Computed values

| compound | symmetry | functional | result | experiment |
|---|---|---|---|---|
| cubic VMnCo2 | Fm-3m, no. 225 | PBEsol | phonon contribution to the resistivity at T = 300 K along the best-conducting axis 17.91 micro-ohm cm; average current spin polarisation with electron–phonon scattering alone -36 %; magnitude of the mean phonon-limited current spin polarization 36 %; highest spin polarisation of the phonon-limited conductivity along any direction 36 % | - |
| Pd2Si | P-62m | PBEsol | phonon contribution to the resistivity at T = 300 K along the best-conducting axis 16.60 micro-ohm cm; maximum-to-minimum directional resistivity ratio 1.39; electron-phonon resistivity at 77 K in the Ziman approximation 4.05 micro-ohm cm; temperature coefficient of the phonon-limited resistivity at 300 K 0.35 % per K; Drude transport lifetime τtr at T = 300 K 12.7 fs; DFT-PBEsol intraband plasma frequency 4.34 eV | plasma energy = 2.8 eV (Drude fit to optical constants) |
| Pd3CdPb2 | P6/mmm | PBEsol | phonon contribution to the resistivity at T = 300 K along the best-conducting axis 12.75 micro-ohm cm; maximum-to-minimum directional resistivity ratio 5.11; line resistivity at 8 nm linewidth and 300 K (square cross-section) 18.5 micro-ohm cm | - |
| cubic Ti2TaRu | Fm-3m, no. 225 | PBEsol | phonon contribution to the resistivity at T = 300 K along the best-conducting axis 22.32 micro-ohm cm; maximum-to-minimum directional resistivity ratio 1.00; electron-phonon resistivity at 77 K in the Ziman approximation 3.49 micro-ohm cm; temperature coefficient of the phonon-limited resistivity at 300 K 0.36 % per K; Drude transport lifetime τtr at T = 300 K 4.6 fs; DFT-PBEsol intraband plasma frequency 6.92 eV | - |
| rhombohedral BaNi2Ge | R-3m, no. 166 | r2SCAN | phonon contribution to the resistivity at T = 300 K along the best-conducting axis 13.59 micro-ohm cm; maximum-to-minimum directional resistivity ratio 13.33; Ziman resistivity ρe-ph at T = 77 K (r²SCAN) 3.64 micro-ohm cm; temperature coefficient of the phonon-limited resistivity at 300 K in r2SCAN 0.35 % per K; Drude mean free time of electrons at 300 K from the r2SCAN functional 10.1 fs; plasma energy ħω_p (r2SCAN) 4.95 eV | - |
| Li2IrCu | P-6m2 | r2SCAN | phonon contribution to the resistivity at T = 300 K along the best-conducting axis 7.97 micro-ohm cm; maximum-to-minimum directional resistivity ratio 10.26; Ziman resistivity ρe-ph at T = 77 K (r²SCAN) 1.91 micro-ohm cm; temperature coefficient of the phonon-limited resistivity at 300 K in r2SCAN 0.36 % per K; Drude mean free time of electrons at 300 K from the r2SCAN functional 9.3 fs; plasma energy ħω_p (r2SCAN) 6.78 eV | - |
| hexagonal TlTaSe2 | P-6m2, no. 187 | PBEsol | phonon contribution to the resistivity at T = 300 K along the best-conducting axis 102.79 micro-ohm cm; maximum-to-minimum directional resistivity ratio 1.06; electron-phonon resistivity at 77 K in the Ziman approximation 24.37 micro-ohm cm; temperature coefficient of the phonon-limited resistivity at 300 K 0.34 % per K; Drude transport lifetime τtr at T = 300 K 10.5 fs; DFT-PBEsol intraband plasma frequency 2.08 eV | - |
| hexagonal ZrBeSi | P6_3/mmc, no. 194 | PBEsol | phonon contribution to the resistivity at T = 300 K along the best-conducting axis 13.54 micro-ohm cm; maximum-to-minimum directional resistivity ratio 1.14; electron-phonon resistivity at 77 K in the Ziman approximation 1.27 micro-ohm cm; temperature coefficient of the phonon-limited resistivity at 300 K 0.43 % per K; Drude transport lifetime τtr at T = 300 K 46.1 fs; DFT-PBEsol intraband plasma frequency 2.68 eV | - |